Computed values

WC predicts that a Ta_W center (site 2 of 3) in ordered W0.5Mo0.5Si2 (No. 3) (1 in every 6 substituted) (remark: doubtful: it includes the strain energy of another functional's geometry) has a substitution energy of -0.6 eV.
revPBE gives the monoclinic zirconia (100) surface (No. 14) (5.1 Å slab) an ionization potential of 7.0 eV.
PBEsol gives the (111) surface of L12 LaSn3 (Pm-3m) (5.5 Å film) a surface energy of 0.7 J/m².
r²SCAN+rVV10 predicts that TaWS4 (No. 187) has a density of states within about 0.4 eV of the Fermi level of 0.322 states/eV per atom.
RPBE predicts that the (10-11) surface of Cu2HfP2 (P-3m1) (8.6 Å film) has a density of states within about 0.2 eV of the Fermi level of 0.429 states/eV per atom.
PW91 predicts that the D019 Fe3Ga (0001) surface (No. 194) (8.2 Å slab) has a theoretical band gap of 0.0 eV.
r2SCAN predicts that zinc-blende tin carbide (remark: doubtful: it includes the strain energy of another functional's geometry) has an energy of formation of 0.7 eV per atom.
r2SCAN predicts that a Si_Hf× center (site 3 of 3) in ordered HfSn0.25Ge0.25Si0.5O4 (No. 115) (24 atoms per supercell) has a theoretical widest gap near the Fermi level of 2.738 eV and a theoretical gap between filled and empty levels of 2.738 eV.
PBE gives CdCaAsCl (No. 187) a lattice constant a of 4.720 Å, a lattice constant c of 6.095 Å, a density of 3.711 g/cm³, a mean distance to the nearest neighbour of 2.725 Å and a mean distance from As to its 5 nearest neighbours of 2.854 Å.
PET-OMat-S (machine-learned potential) gives molybdomenite (lead selenite) a volume of 17 Å³ per atom. Experiment gives it a volume of 16.00 Å³/atom (diffraction).
HSE03 predicts that the yttrium hafnate (010) surface (No. 12) (14.1 Å slab) has an ionization potential of 6.5 eV.
PBEsol gives L12 Fe3Pd a density of states within about 0.2 eV of the Fermi level of 1.149 states/eV per atom, a mean Fermi velocity of 3.049 10⁵ m/s, a spin polarisation near the Fermi level of -72.21 % and a largest spin moment on one atom of 2.777 μB.